{"compound": "orthorhombic ZnK4P2", "space_group": "C2221", "system": "+3% biaxial strain parallel to (001)", "lab value": "unstrained ZnK4P2 (R-3m): volume 34.53 Å³/atom (diffraction)", "method": "PBEsol", "V/N [A^3/atom]": 31.7}